Cd₃PbSeTe₃ (#25), +0.5% (001) biaxial strain by hybrid DFT (HSE06) (remark: doubtful) -> hole mass (harmonic mean over directions) 0.845 m_e
Al₄Sc₂InN₇ (#160) by DFT (PBEsol) -> hole mass (harmonic mean over directions) 0.721 m_e
silicon tetrafluoride (#15) by HSE06+D3 (remark: doubtful) -> hole mass (harmonic mean over directions) 7.433 m_e
Mg6TiO8 (Fm-3m), +2% uniaxial strain along [001], other dimensions held by MS1 -> hole mass (harmonic mean over directions) 1.999 m_e
GdSH (#187) by PBEsol+SOC -> hole mass (harmonic mean over directions) 0.152 m_e, largest spin moment on one atom 6.761 μB, largest orbital moment on one atom, in size 0.018 μB
SnSi₃O₈ (#5) by N12 (remark: doubtful) -> hole mass (harmonic mean over directions) 3.290 m_e
C₄H₅N₃O₂ (#1) by r²SCAN+D3(BJ) -> hole mass (harmonic mean over directions) 1.591 m_e
Cu₃CoC₆N₆ (#162) by DFT (PBEsol) (remark: doubtful: two programs disagree under PBEsol) -> hole mass (harmonic mean over directions) 1.734 m_e
AlScMgTe₄ (#82), +1% [110] uniaxial strain by hybrid DFT (HSE06) (remark: doubtful) -> hole mass (harmonic mean over directions) 0.918 m_e
MgBaAsO₄F (#15) by mBJ (remark: doubtful) -> hole mass (harmonic mean over directions) 3.211 m_e
Zn₂PbSeTe₂ (#156) by DFT (PBEsol) -> hole mass (harmonic mean over directions) 0.355 m_e
AgCa₂LiCl₆ (#146) by DFT (r2SCAN) (remark: doubtful) -> hole mass (harmonic mean over directions) 4.029 m_e
tungsten diselenide (#187), under an applied pressure of 2 GPa by AK13 (remark: doubtful) -> hole mass (harmonic mean over directions) 1.158 m_e; vs expt.: WSe2 (1H monolayer, P63/mmc): hole mass = 0.4 m_e (monolayer, doped, scanning SET compressibility)
YbKO₂ (#166), fixed RbYbO₂ cell by mBJ (remark: doubtful) -> hole mass (harmonic mean over directions) 1.443 m_e
AgNa2VSe4 (I-42m), on the lattice of KNa2VSe4 by DFT (LDA) -> hole mass (harmonic mean over directions) 0.606 m_e
Ba5Hf4O13 (I4/mmm), -1% uniaxial strain along [001] by DFT (r2SCAN) (remark: doubtful) -> hole mass (harmonic mean over directions) 1.515 m_e
C₃₈H₂₂ (#14) by DFT (LDA) -> hole mass (harmonic mean over directions) 2.935 m_e
Y₂TeO₆ (#121) by DFT (r2SCAN) (remark: doubtful: two programs disagree under PBEsol) -> hole mass (harmonic mean over directions) 1.731 m_e
LaCN₂Cl (#11), -2.4% (001) biaxial strain by revTPSS (remark: doubtful) -> hole mass (harmonic mean over directions) 0.922 m_e
Bi₂NaS₃F (#11) by DFT (PBEsol) -> hole mass (harmonic mean over directions) 1.310 m_e, median energy of the optical transitions 3.804 eV
C₁₂H₁₈Cd₂Cl₄N₆S₂ (#2) by r²SCAN+D3(BJ) (remark: doubtful) -> hole mass (harmonic mean over directions) 6.186 m_e
Zn₄SeTe₂S (#8), -0.8% [001] uniaxial strain by DFT (r2SCAN) -> hole mass (harmonic mean over directions) 0.341 m_e, energy relative to the unstrained cell 0.411 meV/atom, uniaxial stress, positive in tension -0.605 GPa
Zn₄SSe₂Te (#160) by DFT (r2SCAN) -> hole mass (harmonic mean over directions) 0.301 m_e
BAlN₂ (#29), +3% equibiaxial strain in (001), other strain components zero by TPSS -> hole mass (harmonic mean over directions) 0.670 m_e, energy relative to the unstrained cell 29.10 meV/atom, mean in-plane stress, positive in tension 18.60 GPa